Computed values

Compound; Symmetry; Case; lab value; Method; Calculated lowest direct bandgap [eV]
tetragonal RbKCaH₄; I4mm, tetragonal; -; -; HISS+SOC; 5.034
hexagonal ScTlSSe; P6̄m2, hexagonal; -; -; B1WC; 2.397
β-cristobalite SiO₂; I4̄2d, tetragonal; applied [110]–[001] shear of +3.6%; unstrained SiO2 (P42/mnm): optical gap = 8.75 eV (single crystal, 290 K, optical absorption threshold); r2SCANh; 7.386
cubic LiTiRhGe; F4̄3m, cubic; keeping the LiHfRhGe lattice; -; DFT-HSE06; 2.149
CuRhS2; R-3m; -; -; optB88-vdW; 0.953
M'-YTaO4; P2/c; -1.5% biaxial strain in the (010) plane, other dimensions held; unstrained YTaO4 (C2/c): band gap = 5.0 eV (transmittance); DFT-r2SCAN; 4.990
rhombohedral CsIF₆; R3̄, rhombohedral; -1% (101̄0) biaxial strain; -; mBJ; 4.774
In2AlN3; P3m1; -1% biaxial strain in the (0001) plane; -; M06-HF; 7.563
monoclinic CsKIn₂O₂; Cm, monoclinic; -; -; DFT-r2SCAN; 1.651
tetragonal PbSn₄SeTe₄; I4mm, tetragonal; -; -; LAK; 0.365
tetragonal ScBi₂O₄Br; P4/mmm, tetragonal; -; -; DFT-HSE06; 2.930
tetragonal AgAlCl₄; I4̄, tetragonal; -; -; PBE0; 6.233